DFT-LDA run on carbon dioxide (Pbcn) (remark: doubtful) finished: m_h* (harmonic average over directions) = 3.482 m₀
DD-PBE0 run on C6H8N2O2 (P2_1/c), under 4.5 GPa finished: calculated lowest direct band-gap energy E_dir = 4.095 eV
SevenNet-l3i5 (machine-learned potential) run on Pu2SOF2 (P-4m2) finished: atomic volume = 17.3 A^3/atom
r2SCAN meta-GGA run on Na3LiAl4C4 (P-6m2) finished: atomic volume = 14.8 A^3/atom
r2SCAN meta-GGA run on Ag2Al (Pnma) finished: DOS near E_F (about ±0.4 eV) = 0.241 states/eV per atom
DFT (PBEsol) run on Co4Fe5Mn (P4/mmm) finished: DOS near E_F (about ±0.2 eV) = 0.902 states/eV per atom, spin polarisation near the Fermi level = -24.03 %, maximum local spin moment = 2.708 μ_B
AM05 run on Fe2Ge2Zr (I4/mmm) finished: total magnetic moment per atom = 0.38 μ_B/atom
r2SCAN meta-GGA run on As2LaLi3 (P-3m1) finished: calculated lowest direct band-gap energy E_dir = 1.195 eV
r2SCAN+rVV10 run on Hf2S2Se4V (P-3m1) finished: total magnetic moment per atom = 0.12 μ_B/atom
r2SCAN meta-GGA run on Nb5Se4 (I4/m) finished: DOS near E_F (about ±0.2 eV) = 0.513 states/eV per atom, G_VRH = 54.77 GPa, E_Hill = 142.8 GPa, elastic stiffness c11 = 172.5 GPa, elastic stiffness c12 = 116.2 GPa, elastic stiffness c13 = 76.63 GPa
PET-OMat-S (machine-learned potential) run on NiRu (Pm-3m) finished: enthalpy of formation = 0.27 eV per atom
DFT (PBEsol) run on PrRuSi (P4/nmm) finished: mass per unit volume = 7.697 g/cm^3, average nearest-neighbour interatomic distance = 2.615 Å, lattice parameter a = 4.167 Å, c lattice constant = 6.710 Å, mean bond length between the Ru site and its 4 nearest neighbours = 2.414 Å; vs experiment: a = 4.192, c = 6.88 Å (diffraction)
r2SCAN meta-GGA run on Hf2InTi2 (Pmmm), biaxially strained by +2% in the (001) plane finished: DOS near E_F (about ±0.2 eV) = 0.906 states/eV per atom, mean in-plane normal stress in the tension-positive convention = 3.319 GPa
DFT (PBEsol) run on Ca4Zn2As2BiSb (Cm) finished: m_h* (harmonic average over directions) = 0.260 m₀
TM run on AuPt5 (Cmmm) finished: optical reflectance for 589 nm light = 75.50 %, index of refraction at 589 nm = 1.996, optical constant k at λ = 589 nm = 4.859, index of refraction at 193 nm = 1.617, optical constant k at λ = 193 nm = 1.244
HSE06 hybrid DFT run on BiCsHIn (P3m1), biaxially strained by +2% in the (0001) plane finished: ε_⊥ (normal to the (0001) plane) = -1.681 %
EAM (force field) run on C16 Al2Cu, biaxially strained by +2.4% in the (100) plane finished: energy relative to the unstrained structure = 11.13 meV atom⁻¹, mean in-plane normal stress in the tension-positive convention = 4.783 GPa
EAM (force field) run on AuTa4 (Fmmm), biaxially strained by +1.6% in the (001) plane (remark: doubtful: it relaxed to a cell whose proportions differ from the given one's by over 8%) finished: atomic volume = 18.5 A^3/atom
mBEEF run on Ag2BaS3SeSi (P2_1) (remark: doubtful: it includes the strain energy of another functional's geometry) finished: energy relative to the Cm ordering = 0.086 meV atom⁻¹
WC run on CoMn (R-3m) (remark: not the ground state; doubtful) finished: DOS near E_F (about ±0.2 eV) = 1.678 states/eV per atom, ⟨v_F⟩ = 3.144 10⁵ m/s
SevenNet-0 (machine-learned potential) run on GaMnSr (P4/nmm) finished: atomic volume = 25.0 A^3/atom
vdW-DF-cx run on C16H28CuN2O2 (C2/c), -2.25% biaxial strain parallel to (100), zero out-of-plane strain finished: maximum local spin moment = 0.497 μ_B
N12 run on Cd3S3TeZn (P3m1) finished: atomic volume = 25.6 A^3/atom
r2SCAN meta-GGA run on AgBaLuS3 (Cmcm), +1% biaxial strain parallel to (001), zero out-of-plane strain finished: calculated bandgap energy = 1.99 eV
WC run on HfSi4Ta5 (P4/m) finished: DOS near E_F (about ±0.2 eV) = 0.511 states/eV per atom
r2SCAN meta-GGA run on InO6Sc3 (R3) finished: mass per unit volume = 4.763 g/cm^3, average nearest-neighbour interatomic distance = 2.077 Å, lattice parameter a = 5.385 Å, c lattice constant = 14.39 Å, mean bond length between the In site and its 6 nearest neighbours = 2.202 Å
DFT (PBEsol) run on Al5Cu2 (R-3m) finished: atomic volume = 14.6 A^3/atom
PET-MAD-S 1.6+D3(BJ) (machine-learned potential) run on HfZr2S3Se3 (R3) finished: bulk elastic modulus = 36 GPa
MS2 run on BrO6RhSr (P312) finished: enthalpy of formation = -1.00 eV per atom
DFT (PBEsol) run on copper(I) perrhenate (I4_1cd) finished: bulk elastic modulus = 44 GPa; vs experiment: bulk modulus = 26 GPa (295 K, synchrotron X-ray diffraction in a diamond anvil cell with helium)
PBEsol+U run on Cs2I4O2U (C2/m) finished: mean high-frequency relative permittivity = 3.571, static refractive index n(0) averaged over directions = 1.890
PBEsol+SOC run on Co2Ni3Pt2 (C2/m) finished: total magnetic moment per atom = 0.87 μ_B/atom